Calculated properties

crystal	symmetry	functional	volume per atom [A^3/atom]	experiment
tetragonal AlCu	P4/mmm, No. 123	r2SCAN	13	AlCu (C2/m): volume = 14.03 Å³/atom (diffraction)